Task: estimate the HSE06 hybrid DFT result for KGe3TaO9 in P-6c2.
Answer: calculated min. direct gap 5.70 eV and calculated band-gap energy (incl. SOC) 5.56 eV

Q: What does HSE06 hybrid DFT give for SrHgBiH in P3m1?
A: The calculated min. direct gap is 0.13 eV.

Task: estimate the HSE06 hybrid DFT result for Y2TiSiO7 in Cm.
Answer: calculated min. direct gap 6.28 eV

Q: What does DFT (PBEsol) give for tetragonal MgF2?
A: The calculated min. direct gap is 6.89 eV.
Experiment gives it a band gap of 12.4 eV (reflectance).

Task: estimate the HSE06 hybrid DFT result for FeSi4P4 in P1.
Answer: calculated min. direct gap 2.11 eV
Experimentally, it has a smallest direct gap of 1.29 eV (powder, diffuse reflectance).

Q: What does HSE06 hybrid DFT give for Lu(SeO3)F in P21/c?
A: The calculated min. direct gap is 6.02 eV.

Q: What does HSE06 hybrid DFT give for CdTc2O6S2 in P-3m1?
A: The calculated min. direct gap is 2.69 eV.

Task: estimate the HSE06 hybrid DFT result for 2H-MoSe2 in P63/mmc.
Answer: calculated min. direct gap 1.82 eV
Experimentally, it has a smallest direct gap of 1.55 eV (single crystal, 300 K, A exciton transition energy, exciton binding not added, piezoreflectance).

Q: What does HSE06 hybrid DFT give for NaPaO3 in R-3?
A: The calculated min. direct gap is 5.42 eV.

Task: estimate the r2SCAN meta-GGA result for CsLaW2O8 in I-4.
Answer: calculated min. direct gap 4.36 eV

Task: estimate the HSE06 hybrid DFT result for Cs2VOCl5 in I4mm.
Answer: calculated min. direct gap 2.14 eV

Q: What does HSE06 hybrid DFT give for Rb2Ga2As2O7 in P-3m1?
A: The calculated min. direct gap is 5.59 eV, the calculated density is 3.96 g/cm^3 and the energy above the lowest-energy combination of other phases is -42 meV per atom.

Task: estimate the HSE06 hybrid DFT result for PbPdSi(P2O7)2 in P21/m.
Answer: calculated min. direct gap 4.25 eV

Q: What does HSE06 hybrid DFT give for BaNb2O4 in Pbcm?
A: The calculated min. direct gap is 1.52 eV.

Q: What does HSE06 hybrid DFT give for AcGaO3 in Pm-3m?
A: The calculated min. direct gap is 5.13 eV and the calculated density is 9.40 g/cm^3.

Q: What does HSE06 hybrid DFT give for LiSrTa2O6(OH) in Ama2?
A: The calculated min. direct gap is 3.87 eV.

Task: estimate the HSE06 hybrid DFT result for CsSc(CO3)2 in R-3m.
Answer: calculated min. direct gap 5.07 eV, calculated density 3.33 g/cm^3 and energy above the lowest-energy combination of other phases -124 meV per atom

Q: What does HSE06 hybrid DFT give for KYSiS4 in P21?
A: The calculated min. direct gap is 3.91 eV.

Q: What does HSE06 hybrid DFT give for KF in Pm-3m?
A: The calculated min. direct gap is 9.14 eV.
In experiments on KF (rocksalt, Fm-3m), the band gap is 10.7 eV.

Task: estimate the HSE06 hybrid DFT result for FePTe in P21/c.
Answer: calculated min. direct gap 1.86 eV

Task: estimate the r2SCAN meta-GGA result for Li2CaSiTe4 in I-42m.
Answer: calculated min. direct gap 0.83 eV and calculated band-gap energy (incl. SOC) 0.81 eV

Task: estimate the HSE06 hybrid DFT result for pyrite-type CoPS.
Answer: calculated min. direct gap 2.47 eV

Q: What does HSE06 hybrid DFT give for CuSe3Br in Pmna?
A: The calculated min. direct gap is 1.97 eV.

Task: estimate the HSE06 hybrid DFT result for Li2PbS2 in P-3m1.
Answer: calculated min. direct gap 2.58 eV

Task: estimate the HSE06 hybrid DFT result for huntite-type LuAl3(BO3)4.
Answer: calculated min. direct gap 7.77 eV

Task: estimate the r²SCAN+rVV10 result for Na5AuSb2 in R-3m.
Answer: calculated min. direct gap 1.07 eV

Task: estimate the HSE06 hybrid DFT result for Cu2SO4 in P-421c.
Answer: calculated min. direct gap 3.49 eV

Task: estimate the HSE06 hybrid DFT result for liberite (Li2BeSiO4).
Answer: calculated min. direct gap 8.32 eV

Task: estimate the HSE06 hybrid DFT result for NaCl in F-43m.
Answer: calculated min. direct gap 6.29 eV
Experiment gives NaCl (Fm-3m) a band gap of 8.5 eV.

Q: What does HSE06 hybrid DFT give for Ba2PCl in R-3m?
A: The calculated min. direct gap is 1.90 eV.

Task: estimate the HSE06 hybrid DFT result for NaNbSe2 in P63/mmc.
Answer: calculated min. direct gap 1.52 eV

Task: estimate the HSE06 hybrid DFT result for ordered PbMg0.5Zn0.5Te2 in P3m1.
Answer: calculated min. direct gap 1.63 eV